Simulation summary

Calculations on hcp Li with r2SCAN yield a shear modulus of 5 GPa and a Young's modulus of 13 GPa. In experiments on Li (Im-3m), the Young's modulus is 10.7 GPa (298 K, Hill average of elastic constants measured by nanoindentation). In experiments on Li (β (bcc, A2), Im-3m), the shear modulus is 4.2 GPa.
Calculations on zinc-blende CoO (space group F-43m) with HSE06 yield a volume of 11.8 Å³ per atom. As measured, CoO (Fm-3m) has a volume of 9.71 Å³/atom (diffraction).